## Co3Cu3Al2 (space group R-3m), (10-10) surface, 4.7 Å film
EAM (force field) results
surface energy σ: 1.63 J/m^2

## Mn2Sb (space group P4/nmm), (100) surface, 7.7 Å film
LDA results
remark: not the ground state
work function Φ: 4.29 eV

## CrPt3Se8 (space group P2/m)
HSE06 results
max. atomic spin moment m$_s$: 3.106 μB

## tetragonal Sn$_2$GeSi (space group P$\bar{4}$m2, no. 115), neutral Si antisite on the Ge site, biaxially strained by +0.5% in the (001) plane, supercell of 32 atoms, pure-element chemical potentials
PBE+D3 results
remark: doubtful: it includes the strain energy of another functional's geometry
formation enthalpy: 0.20 eV

## trigonal YGa$_4$AlN$_6$ (space group P3m1, no. 156)
PBE results
cell parameter a: 3.284 angstrom
lattice parameter c: 16.15 angstrom

## cubic cesium aluminate (space group Fd$\bar{3}$m, no. 227), neutral native Al interstitial, 32-atom cell, μ$_i$ = μ$_i$(pure element)
MACE-MPA-0 (machine-learned potential) results
formation enthalpy: 4.62 eV

## h-magnesia, neutral native Mg interstitial, magnesium-rich, 32 atoms/cell
PBE+D3(BJ) results
remark: doubtful: it includes the strain energy of another functional's geometry
formation enthalpy: 5.70 eV

## orthorhombic In$_2$Al$_3$P$_5$ (space group Imm2, no. 44)
PBE results
calculated energy gap: 1.28 eV

## CdI2-type platinum diselenide, nanosheet, 1 ML
LDA results
ionization energy: 5.83 eV

## monoclinic GeSiN$_2$O (space group P2$_1$, no. 4), (100) surface plane, 9.7 Å thick layer
PET-OMat-S (machine-learned potential) results
surface energy σ: 1.67 J/m^2

## cubic Au$_4$Al$_5$Ga$_3$ (space group P$\bar{4}$3m, no. 215)
PBEsol results
mean atomic volume: 18.1 Å^3/atom

## orthorhombic FeNiB (space group Ima2, no. 46)
MACE-MPA-0 (machine-learned potential) results
G$_{Hill}$: 118.9 GPa
isotropic Young's modulus in the Voigt–Reuss–Hill (VRH) scheme: 305.3 GPa
ν$_{VRH}$: 0.284
longitudinal sound speed in the polycrystalline material: 7.115 km/s
S-wave velocity of the polycrystalline material: 3.911 km/s
Debye characteristic temperature from elastic data: 625.7 K

## tetragonal LaCu$_2$Ge$_2$ (space group I4/mmm, no. 139), neutral Ge vacancy, periodic cell with 25 atoms
PBEsol results
density of states N(E) averaged over approximately E$_F$ ± 0.4 eV: 0.356 states/eV per atom

## tetragonal Pb$_3$Se$_2$Te (space group I4/mmm, no. 139)
PBEsol results
calculated energy gap: 0.19 eV

## L10 NiPt, (110) surface plane, 13.3 Å thick layer
EAM (force field) results
surface energy σ: 2.48 J/m^2

## hexagonal indium monosulfide (space group P6$_3$/mmc, no. 194), nanosheet, 1 ML
PBE0@PBE results
calculated minimum direct energy gap: 3.502 eV
measured: bulk InS (orthorhombic, Pnnm): smallest direct gap = 2.58 eV (single crystal, 10 K, optical absorption)